DFT results

hexagonal Sr3(BO3)P (#194) by HSE06 -> theoretical energy gap 2.9 eV
monoclinic Ac4BiSb3O4 (#6) by r2SCAN+rVV10 -> crystallographic density Dx 8.29 g cm⁻³, energy relative to competing phases 13 meV per atom, crystal binding energy relative to isolated atoms 5.59 eV atom⁻¹
orthorhombic HfSi (#63) by r2SCAN -> net spin moment 0.0 μB per atom
Pr2CuIn (Fm-3m) by r2SCAN (remark: 4f moments left out; the magnetic order is undecided) -> largest site-resolved magnetic moment 0.11 Bohr magnetons, magnetic polarization J 0.05 T, magnitude of the spin polarization at the Fermi level 34 %, energetic preference for ferromagnetism over the lowest-lying alternative ordering 3.7 meV per magnetic atom
monoclinic TaOICl (#12), temperature: 300 by r2SCAN+rVV10 -> four-phonon contribution to the total scattering rate of heat-carrying phonons at 300 K (BTE, r2SCAN) 9 %, phonon MFP at 50% of cumulative κL at 300 K from the Boltzmann transport equation with r2SCAN 35.6 nm
tetragonal Cd4P2Se (#137) by r2SCAN -> net spin moment 0.0 μB per atom
ZrTaWTc3 (P3m1) by r2SCAN -> r2SCAN square-wire resistivity ρ (w = 8 nm, T = 300 K) 18.3 μΩ·cm
hexagonal Ca2GaAlSi2 (#187) by r2SCAN+rVV10 -> net spin moment 0.0 μB per atom
rhombohedral KBa3F6 (#166) by rev-vdW-DF2 -> V/N 24 Å³/atom
orthorhombic Th2CuCH2 (#71) by r2SCAN -> formation energy -0.4 eV atom⁻¹
orthorhombic Hg4As2IBr (#51) by r2SCAN+rVV10 -> formation energy -0.2 eV atom⁻¹
tetragonal Ca2Au3 (#139) by r2SCAN, from the optical spectrum -> free-carrier plasma frequency ωp 4.43 eV
tetragonal NaAlSnS4 (#82) by HSE06 -> theoretical energy gap 3.9 eV
monoclinic K2Si2O5 (#15) by r2SCAN+rVV10 -> V/N 16 Å³/atom [experiment: K2Si2O5 (Cc): volume 15.15 Å³/atom (150 K, diffraction)]
monoclinic RbBi5Te8 (#12) by HSE06 -> theoretical minimum direct band gap 1.40 eV
orthorhombic HfGeTe4 (#36) by a calculation of effective masses (r2SCAN on HSE06+D3's structure, without spin-orbit coupling) -> minimum eigenvalue of the hole effective-mass tensor 0.31 m₀, hole effective mass in the heaviest direction 0.87 m₀, splitting between the top two valence bands at the VBM 0.32 eV, minimum energy separation to the next conduction band for states near the CBM 0.00 eV, minimum splitting between the top two valence bands near the VBM 0.22 eV
cubic Rh2CdIn (#225) by PBEsol, harmonic -> PBEsol frequency of the lowest zone-center optical mode (imaginary given as negative) 155 1/cm, highest Γ-point phonon frequency without LO-TO splitting (PBEsol) 194 1/cm, lowest cell-doubling zone-boundary phonon frequency from PBEsol (imaginary frequencies given as negative) 76 1/cm, most negative phonon frequency (PBEsol, 0 if no imaginary modes) 0 1/cm, maximum phonon frequency (PBEsol) 220 1/cm, centroid of the PBEsol phonon density of states 146 1/cm
rhombohedral RbNa2TbCl6 (#146) by PBEsol -> V/N 28 Å³/atom
cubic ScCuZn2 (#225) by r2SCAN -> crystallographic density Dx 6.67 g cm⁻³, energy relative to competing phases 59 meV per atom, crystal binding energy relative to isolated atoms 2.99 eV atom⁻¹, Fermi-level density of states 0.36 per eV per atom
tetragonal Ra2PbO4 (#139) by a calculation of effective masses (r2SCAN on HSE06's structure, without spin-orbit coupling) -> minimum eigenvalue of the hole effective-mass tensor 1.06 m₀, hole effective mass in the heaviest direction 2.30 m₀, splitting between the top two valence bands at the VBM 0.15 eV, r2SCAN minimum direct CB1–CB2 splitting near the CBM 2.91 eV, minimum splitting between the top two valence bands near the VBM 0.06 eV
rhombohedral Zr3Be2C4 (#166) by r2SCAN+rVV10 -> integrated solar absorptance A_sol of an optically flat surface 56 %, plasmonic quality factor −ε1/ε2 at 633 nm 0.00, reflectivity at 633 nm 39 %
NaTlSe (F-43m) by r2SCAN (remark: without LO-TO splitting) -> ω_max(Γ) 177 1/cm
tetragonal Zr2RhH2 (#139) by r2SCAN -> crystallographic density Dx 7.58 g cm⁻³, energy relative to competing phases 55 meV per atom, crystal binding energy relative to isolated atoms 4.97 eV atom⁻¹, Fermi-level density of states 0.64 per eV per atom
RePtB (R-3m) by r2SCAN -> V/N 12 Å³/atom